Calculated properties

hybrid DFT (HSE06) gives PdAu2Zn (P4mm) an electronic density of states near the Fermi level (within about 0.2 eV) of 0.232 states/eV per atom and an average v_F of 11.12 10⁵ m/s.

hybrid DFT (HSE06) predicts that Al7As5Sb2 (R3m) has a calculated energy gap of 1.19 eV.

DFT (PBEsol) predicts that CsLi2Sb (Pmmn) (remark: doubtful) has a static dielectric constant κ of 11.7.

hybrid DFT (HSE06) predicts that CsTlAg2Br3Cl (P1) has a formation energy of -1.02 eV/atom.

DFT (r2SCAN) gives Zn3MoO6 (R3) (+2% biaxial strain in the (0001) plane) a calculated energy gap of 2.23 eV.

N12 predicts that ordered Ta1.5Nb0.5C (Pm) has a formation energy of -0.67 eV/atom.

DFT (r2SCAN) gives In2Al3As4Sb (Cm) a calculated minimum direct band gap of 1.181 eV.

LDA+SOC predicts that Ag3PS4 (P-43m) has a calculated energy gap of 0.00 eV. In experiments on Ag3PS4 (Pmn21), the band gap is 2.43 eV (powder, diffuse reflectance).